Computed values

According to r2SCAN meta-GGA, Ge2SeS in Pmc2_1, no. 26 has a net magnetization of 0.00 μ_B/atom.
At the phonons at Γ and the response to a field (r2SCAN+rVV10) level, ZnSb2 in P21/c (temperature: 600, bands: hse06, carriers: electrons, doping: 19) shows an AMSET input static dielectric constant ε0 of 14.9 and an effective polar optical phonon energy of 17 meV.
At the r2SCAN+rVV10 level, GeMo2O6 in P42/mnm shows a formation energy per atom of -2.04 eV per atom.
According to r2SCAN meta-GGA, Sc3C4 in Immm has a V/N of 12.1 Å^3/atom.
At the r2SCAN meta-GGA level, the (02-21) facet of Gd2Ir3Zn in R-3m, no. 166 shows a surface energy γ of 1.82 J/m^2.
At the HSE06 hybrid DFT level, RbTlCdTe3 in Cc shows a calculated min. direct gap of 1.35 eV.
At the r2SCAN+rVV10 level, CsAu3Ga4 in P4/mmm shows an ωp (maximum over directions) of 6.23 eV and a plasma frequency anisotropy (ωp,max − ωp,min) of 4.24 eV.
According to r2SCAN meta-GGA, SrAc2MoO6 in P2_1/c, no. 14 has a V/N of 15.6 Å^3/atom.
At the r2SCAN meta-GGA level, LiSrAlSb2 in P3m1 shows a K0 of 40 GPa.
According to r2SCAN meta-GGA, α-vanadia has a volumetric mass density of 3.39 g/cm³, an energy above the convex hull of competing phases of 9 meV per atom and a cohesion energy of 5.83 eV per atom. In the lab, it shows a density of 3.352 g/cm³ (295.8 K) and a cohesive energy of 5.6292 eV per atom (0 K).
According to HSE06 hybrid DFT, Bi10Mo3O24 in C2, no. 5 has a formation energy per atom of -1.45 eV per atom.
At the r2SCAN+D4 level, Y5N3F4 in R-3m, no. 166 shows a net magnetization of 0.00 μ_B/atom.
At the r2SCAN meta-GGA level, NbSi2N4 in R3m shows a volumetric mass density of 4.41 g/cm³, an energy above the convex hull of competing phases of 112 meV per atom and a DOS at the Fermi level of 0.11 per eV per atom.
According to r2SCAN+rVV10, As2TeS2 in P2_1/c, no. 14 has a net magnetization of 0.00 μ_B/atom.
According to phonons alone in r2SCAN, at 300 K, TiMoC2 in P63/mmc (spin-orbit: if heavy) has a r2SCAN electron-phonon resistivity at room temperature, SOC-corrected where applicable of 33.01 micro-ohm cm and an electronic mean free path ℓ at room temperature from r²SCAN, with any spin–orbit coupling correction included of 25.6 nm.
At the optB86b-vdW level, epsilon-gallium(II) selenide shows a formation energy per atom of -0.56 eV per atom. Measurements on it find a formation enthalpy of -159 kJ/mol (298 K).
According to optB86b-vdW, CsNa8Br in Amm2, no. 38 has a formation energy per atom of -0.31 eV per atom.
At the r2SCAN meta-GGA level, Sc4Zr2Tc3Al3 in P-3m1 shows a V/N of 18.1 Å^3/atom.
According to r2SCAN meta-GGA, Na2TaNbO4 in Pm, no. 6 has a modulus of rigidity of 92 GPa and a Young's modulus of elasticity of 226 GPa.
According to r2SCAN meta-GGA, Ta3In5Pb2Bi5 in P4/nmm, no. 129 has a formation energy per atom of 0.04 eV per atom.
At the r2SCAN+U level, Cu2HgO2 in P4_12_12, no. 92 shows a calculated bandgap of 0.67 eV.
At the the Bethe-Salpeter equation for an X-ray absorption spectrum (on r2SCAN's bands) level, V3(O2)F13 in P-1 (remark: at one of O's 2 sites) shows an O K-edge XANES first-peak cross section (BSE) of 2.04 Mb.
According to r2SCAN meta-GGA, the (01-11) facet of rubidium hexafluoroplatinate(IV) in P-3m1, no. 164 has a surface energy γ of 0.21 J/m^2.
At the phonons at Γ and the response to a field (r2SCAN+rVV10) level, ScSbTe3 in R3m, no. 160 (temperature: 600, bands: hse06, carriers: holes, doping: 19) shows an AMSET input static dielectric constant ε0 of 44.0 and an effective polar optical phonon energy of 16 meV.
At the r2SCAN+rVV10 level, As2SeS2 in C2/c, no. 15 shows a volumetric mass density of 3.76 g/cm³, an energy above the convex hull of competing phases of 33 meV per atom and a cohesion energy of 3.13 eV per atom.
According to G₀W₀@PBEsol, HfTaC2 in R-3m, no. 166 (start: PBEsol) has a τe at 2 eV (G₀W₀, PBEsol starting point) of 10.5 fs, a hot-electron inelastic scattering length at 2 eV by G0W0 starting from PBEsol of 8.1 nm, a PBEsol+G0W0 quasiparticle lifetime of holes 2 eV below the Fermi level of 15.3 fs, a hole inelastic mean free path at 2 eV (G0W0 on top of PBEsol) of 11.2 nm and a hot-electron inelastic scattering length at 5 eV by G0W0 starting from PBEsol of 1.9 nm.
At the perturbation theory (r2SCAN) level, Tl2SiTe3 in Pnma, no. 62 (temperature: 600, bands: hse06, carriers: electrons, doping: 19) shows an ε∞ (AMSET input) of 12.6.
At the r2SCAN, from the optical spectrum level, Cs2Au3 in Immm, no. 71 shows a free-carrier plasma energy of 3.72 eV.
At the r2SCAN+rVV10 level, MgZn2P2 in P-3m1, no. 164 shows a volumetric mass density of 4.21 g/cm³, an energy above the convex hull of competing phases of -36 meV per atom and a cohesion energy of 2.94 eV per atom.
According to r2SCAN+rVV10, hexagonal nickel(II) telluride has a modulus of rigidity of 36 GPa and a Young's modulus of elasticity of 98 GPa.
According to r2SCAN+rVV10 with independent particles and HSE06's gap, Mg3Te2I2 in P-3m1 has a spread in the absorption edge across light polarizations of 0.33 eV, an IPA optical dielectric constant of 5.93, a theoretical maximum solar cell efficiency for a film 500 nm thick of 1.4 % and a linear absorption coefficient at a wavelength of 589 nm of 0.00 per μm.
According to r2SCAN meta-GGA, BeGa2O4 in R-3, no. 148 has a high-frequency dielectric constant ε∞ of 3.13, a min. optical phonon freq. (Γ point) of 94 1/cm, a highest Γ-point phonon frequency including LO–TO splitting of 894 1/cm and a mean infrared-active phonon frequency of 320 1/cm.